Computed values

| Compound | Symmetry | Case | Theory | Remark | Result | measured |
|---|---|---|---|---|---|---|
| ZrMoTe4 | P21/m | neutral Te vacancy (site 1 of 4), 24-atom cell | LDA | - | DOS near EF (about ±0.4 eV) 0.526 states/eV per atom | - |
| Be3BaO4 | P-62c, no. 190 | neutral Be vacancy (3-fold site), relative to the pure elements, supercell of 64 atoms | r2SCAN | doubtful: it includes the strain energy of another functional's geometry | E_form 8.30 eV | - |
| SnMgAs2 | R3m, no. 160 | (11-20)-oriented surface, t_film = 6.5 Å | PBE | - | IP 5.01 eV | - |
| W3Ag5 | Im-3m, no. 229 | - | PET-OMat-S (machine-learned potential) | - | average volume per atom 17.0 A^3/atom | - |
| AlP | I-4m2, no. 119 | neutral P vacancy, (001) biaxial strain ε = -2%, 32-atom cell, Al-rich limit | PBEsol | - | E_form 2.56 eV | - |
| Ga3InAl2As2N4 | P1, no. 1 | - | PBEsol | - | average bond length from N to its 4 closest atoms 2.001 Å | - |
| ZnMgF4 | Cmmm, no. 65 | - | PBE | - | a-axis lattice constant 6.702 Å; lattice parameter b 6.725 Å; unit-cell parameter c 3.134 Å | - |
| BiSnSbTe4 | R3m, no. 160 | sheet, 1-layer slab | LDA | - | IP 5.25 eV | - |
| Zn4S3Se | P3m1, no. 156 | As incorporated on the S sublattice (site 3 of 3), 16.7% As doping | rSCAN | - | computed maximum gap around the Fermi energy 0.792 eV; computed energy of the lowest unoccupied state relative to the highest occupied state 0.000 eV | - |
| W2Nb2S5Se3 | P3m1, no. 156 | Br incorporated on the Se sublattice (site 2 of 3), 1 in every 9 substituted | PBE+D3(BJ) | - | a-axis lattice constant 3.268 Å; unit-cell parameter c 24.62 Å; ⟨dNN⟩ (dopant site, 3-fold coordination) 2.630 Å; per-atom volume change ΔV/V0 0.187 % | - |
| fcc Cu | - | neutral H interstitial defect, cell size N_atoms = 27 | PBE | - | DOS near EF (about ±0.4 eV) 0.280 states/eV per atom | - |
| AuBe | P213 | (001) surface, 9.3 Å film | LDA | - | DOS near EF (about ±0.2 eV) 0.263 states/eV per atom | - |
| ZrO2 | P42/nmc, no. 137 | neutral Li interstitial defect, 48-atom cell, Zr-rich growth conditions | r2SCAN | - | E_form 1.75 eV | - |
| TiHfO4 | I-4m2, no. 119 | (100)-oriented surface, t_film = 7.8 Å | rSCAN | doubtful: it includes the strain energy of another functional's geometry | γ_surf 0.89 J m-2 | - |
| KO3Cl phase II | R3m, no. 160 | - | LDA | - | average volume per atom 14.7 A^3/atom | KO3Cl (P21/m): volume 17.05 Å³/atom (diffraction) |
| corundum-type In2O3 | - | (0001)-oriented surface, t_film = 7.4 Å | PBE | - | CBM depth below vacuum 5.09 eV | In2O3 (Ia-3): electron affinity 4.5 eV |